Volume: calculated and measured

Ce2Te4O11Cl2 (P-1)
- calculated, DFT-r2SCAN: 19.06 Å³/atom
- lab: 18.24 Å³/atom (100 K, diffraction)

YbNiIn2 (Cmcm)
- calculated, DFT-r2SCAN: 20.72 Å³/atom
- calculated, DFT-PBEsol: 20.17 Å³/atom
- calculated, MACE-MPA-0 (machine-learned potential): 21.57 Å³/atom
- lab: 21.08 Å³/atom (diffraction)

quartz-type GaPO4
- calculated, DFT (LDA): 12.31 Å³/atom
- calculated, DFT-PBEsol: 12.95 Å³/atom
- calculated, DFT-HSE06: 13.32 Å³/atom
- lab: 12.74 Å³/atom (293 K, diffraction)

Re2P5 (P-1)
- calculated, DFT-r2SCAN: 15.68 Å³/atom
- lab: 15.53 Å³/atom (diffraction)